## KLiAu2S2 in Amm2, No. 38
PBE results
remark: doubtful: the cell's symmetry or starting geometry may have kept it from a lower structure
calculated minimum vertical band gap: 2.126 eV

## In2Al3P4As in R3m, (11-20) surface, 4.0 Å film
LDA results
calculated minimum vertical band gap: 2.106 eV

## ScAlN2 in P4/mmm, No. 123, (110) facet, slab thickness = 8.5 Å
PBE results
calculated minimum vertical band gap: 1.332 eV

## orthorhombic GeS in Pnma, sheet, 2 layers
PBE0@PBE results
calculated minimum vertical band gap: 2.822 eV
measured: bulk GeS (Pnma): smallest direct gap 1.59 eV (single crystal, 295 K, photoreflectance)

## chalcopyrite CdSnAs2, (110) facet, slab thickness = 4.3 Å
HSE06 results
calculated minimum vertical band gap: 1.775 eV
measured: bulk CdSnAs2 (I-42d): band gap 0.26 eV

## wurtzite InP in P6_3mc, No. 186
PBEsol+D3(BJ) results
calculated minimum vertical band gap: 0.411 eV
measured: InP (P63mc): band gap 1.42 eV (nanostructure, 300 K, photoluminescence)

## MgSiO3 in C2/m, No. 12, (100) facet, slab thickness = 10.4 Å
HSE06@PBE results
calculated minimum vertical band gap: 4.867 eV
measured: bulk MgSiO3 (enstatite, Pbca): band gap 8.8 eV (300 K, normal-incidence specular reflectance)

## Au2O3 in Fdd2, No. 43, (010) facet, slab thickness = 13.0 Å
HSE06@PBE results
remark: doubtful: the step to a band edge, which was taken from another method's bands, may not hold here
calculated minimum vertical band gap: 1.152 eV

## Hg2Mg3S4Se in R3m, No. 160, (11-20) facet, slab thickness = 8.2 Å
HSE06 results
calculated minimum vertical band gap: 2.449 eV

## RbSrCO3F, slab model of the (11-20) surface, ~8 Å thick, outermost O replaced by S
HSE06@PBE results
calculated minimum vertical band gap: 4.282 eV

## hexagonal Na3Bi in P6_3/mmc, No. 194, (0001) facet, slab thickness = 9.6 Å
HSE06 results
calculated minimum vertical band gap: 0.538 eV
measured: Na3Bi (monolayer (single triple layer), (001) oriented, P63/mmc): band gap 0.44 eV (monolayer, film, 5 K, scanning tunnelling spectroscopy)

## vacancy-ordered double perovskite Rb2SnCl6, (111) facet, slab thickness = 17.5 Å
PBEsol results
calculated minimum vertical band gap: 2.578 eV
measured: bulk Rb2SnCl6 (Fm-3m): optical gap 4.42 eV (powder, diffuse reflectance)

## SrZrO3 in Pnma, No. 62, (001) facet, slab thickness = 5.8 Å
PBE results
calculated minimum vertical band gap: 3.664 eV

## GeSc2Se2Te2 in Imm2, No. 44, (010) facet, slab thickness = 8.6 Å
PBEsol results
calculated minimum vertical band gap: 0.694 eV

## W2MoS5Se in Cm, No. 8
HSE06@PBE results
calculated minimum vertical band gap: 1.593 eV

## alpha-cristobalite GeO2 in P4_12_12, No. 92, (001) facet, slab thickness = 9.1 Å
revPBE+D3 results
calculated minimum vertical band gap: 1.907 eV
measured: bulk GeO2 (rutile, P42/mnm): band gap 4.68 eV (10 K, optical absorption)